compound; symmetry; case; experimental value; theory; remark; result
InAlO3; R-3; -; -; HSE06@PBE; -; calculated minimum direct band gap 4.154 eV
TaCd3; Pm-3m; (001) plane strained biaxially by -0.5%; -; GGA-PBE; -; average volume per atom 19.8 Å3/atom
KBiRu2O6; P4/mmm; -; -; MACE-MPA-0 (machine-learned potential); without LO-TO splitting; ω_max(Γ) 676 1/cm
GaAlN2; P3m1; (0001) plane strained biaxially by -1%; -; HSE06@PBE; -; calculated minimum direct band gap 4.129 eV
Ba2SrTi3O9; Amm2; -; -; GGA-PBE; -; average electron effective mass 0.79 mₑ
GdCrB3C; Pbam; -; -; PBE+U; -; max. atomic spin moment m_s 6.860 μB
Ce2SnSiO8; I-4m2; (110) plane strained biaxially by -2%; -; GGA-PBE; -; average volume per atom 14.1 Å3/atom
In3GaTeSe3; P3m1; +0.75% shear, axes [11-20] and [1-100]; -; HSE06@PBE; -; calculated minimum direct band gap 0.619 eV
GaAlPSb; R3m; -; -; r²SCAN; without LO-TO splitting; ω_max(Γ) 379 1/cm
ScNbMo2Fe2; Imm2; -; -; PW91; -; average volume per atom 15.4 Å3/atom
wolframite-type magnesium tungstate; -; (010)-plane biaxial strain: -3%, cell clamped out of plane; -; GGA-PBEsol; doubtful; hole conductivity effective mass (directional harmonic mean) 2.865 mₑ
dicalcium ruthenate; Cmce; -; -; optB88-vdW; -; total magnetic moment per atom 0.20 μB/atom
SnC2O6; C222; -; -; LDA; doubtful; hole conductivity effective mass (directional harmonic mean) 2.525 mₑ
KCuNiF5; Imma; -; -; PBE+U; -; "unit cell dimension a 6.073 Å; lattice parameter b 7.327 Å; lattice parameter c 10.45 Å"
TaNbAsP; Imm2; (100) plane strained biaxially by -0.5%; -; GGA-PBEsol; -; average volume per atom 16.3 Å3/atom
CdGe2Br6; P-3m1; -; -; rev-vdW-DF2; doubtful; hole conductivity effective mass (directional harmonic mean) 1.618 mₑ
zinc-blende SiSn; -; -; -; GFN1-xTB (tight binding); -; average volume per atom 27.4 Å3/atom
Al2AsN; Cm; (010) plane strained biaxially by -0.5%; -; r²SCAN; -; "strain energy 0.521 meV atom⁻¹; mean in-plane normal stress in the tension-positive convention -1.028 GPa"
hexagonal zinc sulfide; -; wurtzite starting geometry; volume 19.81 Å³/atom (diffraction); r²SCAN; -; average volume per atom 19.6 Å3/atom
Sn3GeO8; Pmmm; -; -; rigid-ion Morse (force field); -; energy relative to the Pmm2 ordering 7.002 meV atom⁻¹
Na3V4O8; Pmmn; -; -; PBE+U; -; total magnetic moment per atom 0.47 μB/atom
Li2P3; C2/m; P = 1.5 GPa; -; PBEsol+D3(BJ); -; calculated bandgap energy 0.70 eV
antiperovskite tetramanganese nitride; Pm-3m; -; saturation moment per atom 0.23 μB (ε, extrapolated to 0 K); GGA-PBE; doubtful; total magnetic moment per atom 0.28 μB/atom
GaAlAs2; P3m1; -; -; PET-MAD-S 1.6+D3(BJ) (machine-learned potential); without LO-TO splitting; ω_max(Γ) 368 1/cm